Simulation summary

When alpha-LiFeO2-type lithium indate (-1.5% (001) biaxial strain) is calculated with PBEsol, the frequency of the lowest Γ-point optical mode (negative values denote imaginary frequencies) is 121.7 cm⁻¹, the ⟨ε∞⟩ is 4.322, the directionally averaged long-wavelength refractive index is 2.079 and the optical anisotropy Δn (ne − no) is 0.005. We ran PBEsol on PtNi3Ge4 in P4/mmm (10 GPa) and found that its a-axis lattice constant is 2.897 Å, its unit cell dimension c is 12.00 Å, its density is 10.91 g cm⁻³, its average distance from each atom to its closest neighbor is 2.516 Å, its shortest Ge nearest-neighbour distance is 2.483 Å and its largest Ge–ligand distance in the first coordination shell is 3.416 Å. We ran PBE on ZrTa2MoSi8 in C222 and found that its N(E) within ~0.4 eV of EF is 0.370 states/eV per atom. When HfTiNb2N4 in P2/m (+0.75% biaxial strain in the (001) plane) is calculated with PET-MAD-S 1.6 (machine-learned potential), the atomic volume is 10.8 Å³ per atom. We ran PBEsol on Sn3Si4C5Ge2 in Cm (-2.4% (001) biaxial strain, out-of-plane dimension fixed) and found that its N(E) within ~0.4 eV of EF is 0.155 states/eV per atom, its strain energy is 15.96 meV atom⁻¹ and its mean in-plane stress σ∥ (positive = tensile) is -7.303 GPa. When delta-hafnium(III) nitride is calculated with RPBE, the formation energy from the elements is -1.49 eV/atom. In the lab, it shows a formation enthalpy of -88.24 kcal/mol (cubic). We ran PBEsol+D3(BJ) on Al5InN6 in P31m (+3% (0001) biaxial strain) and found that its atomic volume is 11.4 Å³ per atom. We ran PET-OMAD-S (machine-learned potential) on BeCd2HgSe4 in Pm and found that its VRH shear modulus G is 19.06 GPa and its Hill Young's modulus EH is 51.24 GPa. We ran vdW-DF on CdZn3S3Se in P3m1 (+4.5% (0001) biaxial strain, out-of-plane dimension fixed) and found that its theoretical direct gap Eg,dir is 0.982 eV. When L12 Fe3Ge (uniaxial strain ∥ [110]: -1%) is calculated with PBE, the theoretical band gap is 0.00 eV. When calcium difluoride in P4/mmm is calculated with SCAN (remark: doubtful: it includes the strain energy of another functional's geometry), the structural energy difference relative to the Pnma form is 210.7 meV atom⁻¹. When Hf2VC3 in C2/m (+2% [010] uniaxial strain, lateral dimensions fixed) is calculated with PBE (remark: doubtful), the strain energy is 6.676 meV atom⁻¹. We ran PBEsol on Y4Sc3InN8 in P2/m (uniaxial strain ∥ [001]: -2%) and found that its largest N–ligand distance in the first coordination shell is 2.425 Å and its mean ε_trans is 0.431 %. When titanium orthosilicate in Cmmm is calculated with LDA, the reciprocal of the direction-averaged inverse hole effective mass is 1.727 m_e, the VRH shear modulus G is 154.7 GPa, the Hill Young's modulus EH is 390.9 GPa, the VRH Poisson's ratio is 0.264 and the longitudinal wave velocity of the polycrystalline aggregate is 10.54 km s⁻¹. We ran rigid-ion Morse (force field) on Mn2ZrTiO6 in R3 (uniaxial strain ∥ [1-100]: +1%) and found that its atomic volume is 12.0 Å³ per atom. When CaHfO2S in P4/mmm is calculated with PBEsol, the K0 is 129 GPa. When HfZr3O8 in I-42m is calculated with HSEsol, the theoretical direct gap Eg,dir is 5.809 eV. We ran PBEsol on Cu2GaAlO4 in P-3m1 (remark: without LO-TO splitting) and found that its ω_max(Γ) is 775 cm⁻¹. We ran TPSS on W3Ge2Si4 in Fmm2 (remark: doubtful) and found that its N(E) within ~0.2 eV of EF is 0.113 states/eV per atom. We ran PBE on SrCa2Cr6Ge6 in Immm and found that its a-axis lattice constant is 4.063 Å, its unit cell dimension b is 11.30 Å and its unit cell dimension c is 12.21 Å. When a sheet of GeBi2Te4 (+2% uniaxial strain along a shortest lattice vector) is calculated with PBE0@PBE (remark: doubtful), the ionization energy is 5.23 eV. We ran PET-OMat-S (machine-learned potential) on Hf2VN3 in C2/m and found that its energy relative to the ordered P2/m structure is -0.636 meV atom⁻¹. We ran LDA on WAg in Cmme and found that its atomic volume is 15.7 Å³ per atom. We ran PBE0@PBE on zincblende beryllium monoxide (-1.6% (111) biaxial strain) and found that its theoretical band gap is 9.37 eV. In experiments on unstrained BeO (wurtzite, P63mc), the band gap is 10.6 eV.